RbNdS2 (R-3m) by DFT (PBEsol) -> atomic volume 28.0 Å3/atom; vs experiment: volume = 29.06 Å³/atom (293 K, diffraction)
cubic Co2ZnSi (#225) by vdW-DF-cx -> atomic volume 11.0 Å3/atom
orthorhombic TiVO4 (#20) by DFT (PBEsol) -> atomic volume 10.9 Å3/atom
orthorhombic Ag2Ga3Sn3 (#21) by SevenNet-l3i5 (machine-learned potential) -> atomic volume 22.3 Å3/atom
monoclinic VNiGe (#11) by DFT (PBEsol) -> atomic volume 12.4 Å3/atom
tetragonal LaPtGe3 (#107) by r2SCAN+SOC -> atomic volume 20.3 Å3/atom
orthorhombic Zn3NiO4 (#65) by MACE-MPA-0 (machine-learned potential) (remark: not the ground state) -> atomic volume 10.0 Å3/atom
monoclinic Sr2IrAuIn4 (#6) by r2SCAN meta-GGA -> atomic volume 25.0 Å3/atom